Formula; Symmetry; Case; Functional; Remark; Result; expt.
Ag6Ti2HfMg3; Cmmm; uniaxial [100] strain of +2%; PBEsol+DMFT; -; "largest persistent d-electron local moment in the paramagnet 0.795 μ_B; largest unscreened (instantaneous) d-shell local moment 1.823 μ_B; ratio of the quasiparticle effective mass to the band mass 1.564"; -
AlWO4; Cmmm; (001) biaxial strain, ε = +1.5%; r2SCAN; -; "first-shell W bond distance (max.) 2.009 Å; strain component in the direction normal to (001) -0.901 %"; -
Co7Ti; Fm-3m; (001) biaxial strain, ε = -0.75%; PBEsol; -; volume 10.7 Å^3/atom; -
SnSeO; P31; -; r2SCAN; -; electron band mass 0.28 m_e; -
C10H4Bi2S2; P21/c; -; SOGGA; -; DOS within ~0.4 eV of EF 0.095 states/eV per atom; -
Zr2Mo2CN3; Imm2; +1% uniaxial strain along [010]; SevenNet-l3i5 (machine-learned potential); -; "strain energy Es 1.227 meV per atom; σ (uniaxial, tension positive) 3.307 GPa"; -
Hg5MgS2Te4; P3m1; (0001) biaxial strain, ε = +2.4%; PBEsol+D3; -; volume 30.0 Å^3/atom; -
BaNb2O6; Pmma; -1.6% biaxial strain in the (010) plane; EV93; doubtful; reciprocal of the direction-averaged inverse hole effective mass 2.215 m_e; -
TaW2SnS8; P3m1; +3% uniaxial strain along [11-20], other dimensions held; rev-vdW-DF2; -; calculated electronic band gap 0.00 eV; -
Mo2VHfN4; P3m1; (0001) biaxial strain, ε = +0.5%; r2SCAN-L; doubtful: the average over energy may be far from the value at the Fermi level itself, and can even change the other way; DOS within ~0.2 eV of EF 0.470 states/eV per atom; -
Sn2NiCu3Ag2; Pm; -; r2SCAN-L; -; DOS within ~0.2 eV of EF 0.349 states/eV per atom; -
C4H8N3O4P; P1; P = 3 GPa; SevenNet-0+D3(BJ) (machine-learned potential); -; volume 8.4 Å^3/atom; C4H8N3O4P (P1) at ambient pressure: volume = 9.61 Å³/atom (293 K, diffraction)
Ta6PdPt; Pm-3; -1.6% uniaxial strain along [111]; BEEF-vdW; -; volume 17.5 Å^3/atom; -
Sn5S3Se6Te; P3m1; -; N12; doubtful: it includes the strain energy of another functional's geometry; heat of formation -0.28 eV per atom; -
Au6Ag2GeSb; C2; -; PET-OMAD-S (machine-learned potential); -; B0 123 GPa; -
HgPbSSe; Cm; -; r2SCAN; -; calculated Eg (direct) 1.122 eV; -
C2H18CdN2O12S2; P-1; -; HSE06+D3; -; calculated Eg (direct) 6.836 eV; -
R-Nb2O5; C2/m; -1.5% biaxial strain in the (100) plane; HSE06; -; "unit cell dimension a 12.99 Å; unit-cell parameter b 3.760 Å; lattice parameter c 3.918 Å; theoretical density 4.614 g cm⁻³; average nearest-neighbor distance 1.842 Å; shortest bond length from O to its first coordination sphere 1.766 Å"; unstrained Nb2O5 (phase not stated): density = 4.47 g/cm³ (theoretical (fully dense))
In4P2BiSb; Pmm2; uniaxial [100] strain of -0.5%; AM05; -; "strain energy Es 0.157 meV per atom; σ (uniaxial, tension positive) -0.328 GPa"; -
YInSe2; C2/c; at the lattice parameters of InBiSe2; r2SCAN; -; DOS within ~0.2 eV of EF 0.224 states/eV per atom; -
C13H11Br2N2Sb; Cm; +1% biaxial strain in the (001) plane; r2SCAN; doubtful: the cell may not be fully relaxed; reciprocal of the direction-averaged inverse hole effective mass 6.342 m_e; -
Zr3In2Ga; P4/mmm; -; optB86b-vdW; doubtful: it includes the strain energy of another functional's geometry; heat of formation -0.42 eV per atom; -
zinc blende magnesium telluride; -; P = 3 GPa; BLYP; -; electron band mass 0.18 m_e; -
Sn2Y3Mg; P4/mmm; -; PBEsol; -; volume 25.8 Å^3/atom; -